{"formula": "magnesium copper oxide (MgCuO2)", "sg": "I4mm", "xc": "DFT-LDA", "remark": "without LO-TO splitting", "highest zone-center phonon [cm-1]": 694}
{"formula": "Hf2SnS4Te2", "sg": "P3m1", "case": "-2.4% biaxial strain in the (0001) plane", "xc": "r²SCAN+D3(BJ)", "strain normal to the (0001) plane [%]": 1.192}
{"formula": "sodium molybdenum indium fluoride (NaMoIn2F6)", "sg": "P4/mmm", "case": "ordered P4/mmm structure with 33% unlike-atom pairs", "xc": "TPSSh", "largest spin moment on one atom [μB]": 2.561}
{"formula": "beryllium gallium telluride (BeGa2Te4)", "sg": "I-4", "case": "+1% (001) biaxial strain", "xc": "r2SCAN meta-GGA", "computed smallest direct gap [eV]": 1.481}
{"formula": "intermetallic BaRh3Sn2", "sg": "P6/mmm", "xc": "MS0", "density of states within about 0.2 eV of the Fermi level [states/eV per atom]": 0.338}
{"formula": "Hg5Se2Te3", "sg": "Immm", "xc": "r2SCAN meta-GGA", "volume [Å³/atom]": 26.6}
{"formula": "indium gallium sulfide (InGaS3)", "sg": "P61", "case": "uniaxially strained by -1.5% along [0001]", "xc": "TASK", "computed smallest direct gap [eV]": 3.654, "measured": "unstrained InGaS3 (P61): band gap 2.73 eV (imaging spectroscopic ellipsometry)"}
{"formula": "Ruddlesden-Popper TiSr2O4", "sg": "I4/mmm", "case": "+1.5% (001) biaxial strain", "xc": "DFT-LDA", "remark": "doubtful", "electron effective mass [m_e]": 0.61}
{"formula": "strontium ruthenium oxide (Sr3RuO6)", "sg": "C2/m", "case": "uniaxially strained by -0.5% along [100]", "xc": "r2SCAN meta-GGA", "longest distance from Sr to its first shell of neighbours [Å]": 2.575, "mean transverse strain [%]": 0.138}
{"formula": "PrAgAl3", "sg": "I4mm", "case": "-0.75% biaxial strain in the (100) plane", "xc": "PET-OMat-S (machine-learned potential)", "volume [Å³/atom]": 20.7}
{"formula": "magnesium gallium tin nitride (MgGa2SnN4)", "sg": "Pmm2", "xc": "HSE06 hybrid DFT", "computed smallest direct gap [eV]": 1.890}
{"formula": "PbZnTe2", "sg": "P3m1", "xc": "DFT-LDA", "remark": "without LO-TO splitting", "highest zone-center phonon [cm-1]": 198}
{"formula": "Sn2PtS3Se3", "sg": "P3m1", "case": "at 4.5 GPa", "xc": "HSE06+D3", "computed smallest direct gap [eV]": 1.882}
{"formula": "gallium sulfide (GaS)", "sg": "R-3m", "case": "uniaxially strained by +2.4% along [11-20]", "xc": "HSE06+D3", "electron effective mass [m_e]": 0.48}
{"formula": "copper cadmium indium selenide (Cu2CdIn2Se5)", "sg": "Cm", "xc": "SevenNet-l3i5 (machine-learned potential)", "volume [Å³/atom]": 26.3}
{"formula": "Al3SbO7", "sg": "R3m", "case": "at the lattice parameters of Al3PO7", "xc": "G0W0+BSE", "binding energy of the lowest direct exciton [eV]": 0.978, "energy of the lowest bright exciton [eV]": 3.915, "refractive index at 589 nm with excitons": 1.824}